Crystal & Space group & Case & Functional & Remark & Result & measured \\
\hline
B$_{3}$N$_{2}$P & I$\bar{4}$m2, tetragonal & - & PET-MAD-S 1.6 (machine-learned potential) & - & B$_{0}$ 251 GPa & - \\
SrSnTeO6 & P312 & - & PET-OMat-S (machine-learned potential) & - & B$_{0}$ 88 GPa & - \\
defect stannite zinc indium selenide & - & - & DFT-r2SCAN & - & average electronic part of the relative permittivity 6.753; n$_{avg}$ (long-wavelength limit, mean over directions) 2.599 & ZnIn2Se4 (I-4): electronic permittivity 6.84 (film, nanostructure, transmittance and reflectance) \\
In$_{6}$N$_{3}$PAs$_{2}$ & P31m, trigonal & under an applied pressure of 2 GPa & DFT-r2SCAN & - & softest optical mode frequency at q = 0 (negative if unstable) 51.96 cm^-1 & - \\
ScFBrI & R3m, rhombohedral & - & r2SCAN+D3(BJ) & without LO-TO splitting & maximum zone-center phonon frequency (no LO-TO splitting) 332 cm^-1 & - \\
lithium aluminum gallium iodide Li$_{2}$AlGaI$_{8}$ & C2, monoclinic & +0.75% [001] uniaxial strain & DFT-r2SCAN & - & computed band gap E$_{g}$ 3.16 eV & - \\
2H-tungsten diselenide & - & [11$\bar{2}$0]–[0001] shear strain: +1.5% & rVV10 & - & strain energy 0.217 meV atom⁻¹; σ$_{shear}$ 0.215 GPa & - \\
GaInAs2 & R-3m & - & DFT-r2SCAN & without LO-TO splitting & maximum zone-center phonon frequency (no LO-TO splitting) 157 cm^-1 & - \\
calcium lanthanum silver telluride CaLaAgTe$_{3}$ & P2$_{1}$/m, monoclinic & - & TASK & - & electron band mass 0.47 m_e & - \\
NaSbSSe & R3m & - & DFT-r2SCAN & - & computed band gap E$_{g}$ 0.88 eV & - \\
CaInO$_{2}$I & C2/m, monoclinic & - & PBEsol+D3(BJ) & doubtful: it includes the strain energy of another functional's geometry & formation enthalpy -2.10 eV/atom & - \\
α-SnS & Pnma & -1.5% biaxial strain in the (001) plane & MS1 & doubtful: the cell may not be fully relaxed & strain energy -0.453 meV atom⁻¹; direction-averaged in-plane stress σ$_{ip}$ (positive for tension) -0.160 GPa & - \\
Mg2HgZnTe4 & Pmm2 & +1.6% biaxial strain in the (100) plane, other dimensions held & r2SCAN+D3(BJ) & - & softest optical mode frequency at q = 0 (negative if unstable) 27.21 cm^-1; average electronic part of the relative permittivity 7.082; n$_{avg}$ (long-wavelength limit, mean over directions) 2.661 & - \\
Ca2ZnCd3Ga2Al2 & C2 & - & r2SCAN+D3(BJ)-ATM & doubtful: it includes the strain energy of another functional's geometry & enthalpy of mixing ΔH$_{mix}$ from the Imm2 end members CaZn$_{2}$GaAl and CaCd$_{2}$GaAl 6.325 meV atom⁻¹ & - \\
sulfur trioxide & Pnma, orthorhombic & - & DFT-HSE06 & doubtful: it relaxed to a cell whose proportions differ from the given one's by over 8% & computed smallest valence-to-conduction band gap at the same k-point 2.506 eV & - \\
Cu-Al compound Cu$_{2}$Al$_{3}$ & P$\bar{3}$m1, trigonal & +1% [11$\bar{2}$0] uniaxial strain & PET-MAD-S 1.6 (machine-learned potential) & without LO-TO splitting & maximum zone-center phonon frequency (no LO-TO splitting) 360 cm^-1 & - \\